First-principles data

According to PBE0, BiCrO3 (R32) (-2% uniaxial strain along [0001]) has a computed band gap of 2.85 eV. Measurements on unstrained BiCrO3 (monoclinic distorted perovskite, C2/c) find a band gap of 1.4 eV (powder, soft X-ray emission and absorption).

According to DFT-LDA, 2H-carborundum (biaxially strained by +1.5% in the (0001) plane) has a lowest optical phonon at the zone centre (negative if imaginary) of 261.6 cm⁻¹.

At the DFT (PBEsol) level, a 2D slab of boron nitride (BN) (strained +1.6% along both in-plane axes) shows an energy relative to the unstrained cell of 14.02 meV/atom and a mean in-plane stress, positive in tension of 5.366 N/m.

At the DFT (PBE) level, elemental rhodium (Rh) (Fm-3m) shows a volume of 14.1 Å³/atom. In the lab, Rh (Fm-3m) shows a volume of 13.75 Å³/atom (diffraction).

At the DFT (PBEsol) level, Ta3Al5 (P4/mmm) shows a formation energy of -0.23 eV/atom.

According to MACE-MPA-0+D3(BJ) (machine-learned potential), beta-GaAlO3 (C2/m) (-3% uniaxial strain along [010]) has an energy relative to the unstrained cell of 8.785 meV/atom and a uniaxial stress, positive in tension of -9.210 GPa.

According to DFT (PBEsol), GaAl2BN4 (Pmm2) has a hole mass (harmonic mean over directions) of 0.700 m_e, a shear modulus (Hill average) of 136.2 GPa, a Young's modulus (Hill average) of 340.7 GPa, a Poisson's ratio (Hill average) of 0.251 and a Vickers hardness (empirical estimate) of 20.57 GPa.

At the r2SCAN meta-GGA level, Ba2RuNbO6 (P4/mmm) (biaxially strained by +2.4% in the (110) plane) shows a magnetic moment of 0.12 μB/atom.